DFT results

Na₄Pt₄AgSn intermetallic in C2 by r²SCAN => mean atomic volume 21.4 Å³/atom
K₂NiP₂ (potassium nickel phosphide) in Cmcm by r²SCAN => mean atomic volume 24.4 Å³/atom [experimental value: volume 24.76 Å³/atom (diffraction)]
Zr6FeSb in Fm-3m by GGA-PBE => mean atomic volume 21.1 Å³/atom
NaBaBi intermetallic in P6̄2m by r2SCAN+rVV10 => mean atomic volume 36.5 Å³/atom [experimental value: volume 36.16 Å³/atom (diffraction)]
Pb₅S₄Br₂ in C2/m by r2SCAN+rVV10 => mean atomic volume 29.4 Å³/atom
Ge(OH)₂ in P3̄m1 by r2SCAN+rVV10 => mean atomic volume 10.2 Å³/atom
CoMn2F6 in C2/c by r2SCAN+U => mean atomic volume 11.6 Å³/atom
CoWCl₅ (cobalt tungsten chloride) in R3m by r2SCAN+U => mean atomic volume 29.7 Å³/atom
YMgAg intermetallic in P6̄2m by GGA-PBE => mean atomic volume 23.7 Å³/atom [experimental value: volume 23.37 Å³/atom (diffraction)]
rhombohedral bismuth triselenide by rev-vdW-DF2 => mean atomic volume 29.1 Å³/atom [experimental value: volume 28.38 Å³/atom (diffraction)]
orthorhombic Ni₄B₃ by r²SCAN => mean atomic volume 8.2 Å³/atom [experimental value: volume 8.36 Å³/atom (diffraction)]
VCo2Cu in Fm-3m by r²SCAN => mean atomic volume 11.4 Å³/atom
PbSb2O6-type strontium metaantimonate in P3̄1m by HSE => mean atomic volume 14.5 Å³/atom [experimental value: volume 14.35 Å³/atom (294 K, diffraction)]
manganese(III) oxide hydroxide in P2₁ by r²SCAN => mean atomic volume 8.3 Å³/atom [experimental value: MnO(OH) (Pnma): volume 8.72 Å³/atom (diffraction)]
Ra₂ZrTiO₆ (radium zirconium titanium oxide) in Amm2 by r2SCANh => mean atomic volume 14.6 Å³/atom
NaPd₂P (sodium palladium phosphide) in R3̄m by r²SCAN => mean atomic volume 18.8 Å³/atom